First-principles data

Task: estimate the vdW-DF3-opt2 result for Na2IrO3 (C2/m).
Answer: average volume per atom 11.3 A^3/atom

Task: estimate the PET-OMat (a learned potential that was trained on PBE), at its own relaxed structure and not DFT's result for AlH3 (R-3c).
Answer: average volume per atom 8.7 A^3/atom
As measured, AlH3 (Pnnm) has a volume of 9.52 Å³/atom (293 K, diffraction).